Simulation summary

[MACE-MPA-0 (machine-learned potential)] FeB-type HfSi (No. 62): volume = 17.0 Å³ per atom; vs experimental value: volume = 16.97 Å³/atom (diffraction)
[DFT (PBEsol)] GeSi2O6 (No. 5) (remark: doubtful): hole mass (harmonic mean over directions) = 3.397 m_e
[DFT (PBE)] ScInO3 (No. 155), +1% biaxial strain in the (0001) plane: hole mass (harmonic mean over directions) = 1.614 m_e, energy relative to the unstrained cell = 2.567 meV/atom, mean in-plane stress, positive in tension = 3.120 GPa
[PET-OMat-S (machine-learned potential)] LuHf2Zr (No. 25): volume = 23.9 Å³ per atom
[DFT-LDA] RuPtPd4Si6 (No. 121): density of states within about 0.4 eV of the Fermi level = 0.568 states/eV per atom
[DFT (PBE)] Pt3Cd3Ga2 (No. 25), +1.6% uniaxial strain along [001]: mean transverse strain = -0.509 %
[PBE+D3(BJ)] Ta3VSe8 (P3m1): magnetic moment = 0.08 μB per atom
[DFT (PBE)] Hf3Se4Te2 (No. 164), on the lattice of Pt3Se4Te2 (remark: doubtful): density of states within about 0.2 eV of the Fermi level = 0.186 states/eV per atom
[rigid-ion Morse (force field)] Ba2ZrSnO6 (Fm-3m), at 2 GPa: volume = 14.2 Å³ per atom
[PBE0@PBE] Cs2Au2I3Cl3 (Fmm2), -2.4% uniaxial strain along [001]: computed band gap = 1.94 eV
[CHGNet 0.3.0 (machine-learned potential)] MgCdZn4O6 (No. 156): volume = 13.1 Å³ per atom
[DFT-LDA] PtOTe (No. 156) (remark: doubtful): density of states within about 0.2 eV of the Fermi level = 0.093 states/eV per atom
[SCAN] Hf5Al2C3 (No. 166) (remark: doubtful: it includes the strain energy of another functional's geometry): formation energy = -0.87 eV per atom
[DFT (PBE)] NaLiGa2Se4 (No. 20), +1% uniaxial strain along [010]: electron effective mass = 0.26 electron masses
[PBE0@PBE] ordered Sn0.2Si0.3Ge0.5 (No. 44): computed smallest direct gap = 1.499 eV
[DFT (PBEsol)] K2HgO2 (No. 139), -0.5% uniaxial strain along [110]: static dielectric constant = 6.5
[WC] MnCoSn2 (No. 225) (remark: not the ground state): magnetic moment = 0.67 μB per atom
[PET-OMat-S (machine-learned potential)] cubic CsMnF3 (Pm-3m): volume = 17.0 Å³ per atom
[HSE06 hybrid DFT] Sc2YN3 (No. 71), on the lattice of Sc2InN3: computed band gap = 0.87 eV
[MEAM (force field)] Fe4CoNi3 (P4mm), +2.4% biaxial strain in the (100) plane: volume = 11.8 Å³ per atom
[GFN1-xTB (tight binding)] Ga2AlP3 (No. 156), -1.2% biaxial strain in the (0001) plane: lowest optical phonon at the zone centre (negative if imaginary) = 45.84 cm⁻¹
[DFT (PBEsol)] tetragonal CsSnI3 (remark: doubtful: the gap is so narrow that the bands may be inverted): hole mass (harmonic mean over directions) = 0.050 m_e
[PET-OMat-S (machine-learned potential)] Cu3Zn3P4 (No. 215): shear modulus (Hill average) = 26.33 GPa, Young's modulus (Hill average) = 71.86 GPa, elastic constant C11 = 115.3 GPa, elastic constant C12 = 75.18 GPa, elastic constant C44 = 31.61 GPa
[r²SCAN+rVV10] PbSnSe2 (No. 166), +3.6% uniaxial strain along [11-20]: volume = 28.2 Å³ per atom
[DFT (PBE)] Pb2TiRuO6 (No. 225): volume = 12.5 Å³ per atom
[PET-OMat-S (machine-learned potential)] In3As2Sb (No. 156), -1.5% uniaxial strain along [11-20]: volume = 31.7 Å³ per atom
[MACE-MPA-0 (machine-learned potential)] Ga3AlAs4 (I-42m), +3% uniaxial strain along [100]: volume = 23.8 Å³ per atom
[r²SCAN+D3(BJ)] W2MoS6 (No. 156), -3% biaxial strain in the (0001) plane: lattice constant a = 3.075 Å, lattice constant c = 18.84 Å, density = 7.063 g/cm³, mean distance to the nearest neighbour = 2.384 Å, shortest distance from S to its first shell of neighbours = 2.380 Å, longest distance from S to its first shell of neighbours = 2.386 Å
[DFT (PBEsol)] TaMoTe4, two-dimensional structure: mean distance to the nearest neighbour = 2.735 Å, height between the outermost atoms = 3.799 Å, lattice constant a = 3.550 Å, lattice constant b = 6.143 Å, mean distance from the Te site to its 3 nearest neighbours = 2.754 Å
[DFT (PBEsol)] FeCl3 (No. 221): lattice constant a = 4.684 Å, density = 2.620 g/cm³, mean distance to the nearest neighbour = 2.342 Å, shortest distance from Cl to its first shell of neighbours = 2.342 Å, longest distance from Cl to its first shell of neighbours = 2.342 Å; vs experimental value: FeCl3 (hexagonal, R-3): density = 2.9 g/cm³ (298 K)
[PBE+U] Mn2CoSb2O8 (No. 14): volume = 17.2 Å³ per atom
[DFT (PBE)] alpha-NaH2N (No. 70), +4.5% uniaxial strain along [001], other dimensions held: electron effective mass = 0.45 electron masses